Benchmark for LaRu2Ge2 (I4/mmm)

Lattice constant a: lab: 4.314 Å (polycrystal, X-ray diffraction) | calculated: DFT (r2SCAN) 4.308 Å; DFT (PBE) 4.326 Å; DFT (PBEsol) 4.27 Å
Lattice constant c: lab: 10.129 Å (polycrystal, X-ray diffraction) | calculated: DFT (PBE) 10.19 Å; DFT (r2SCAN) 10.14 Å; DFT (PBEsol) 10.05 Å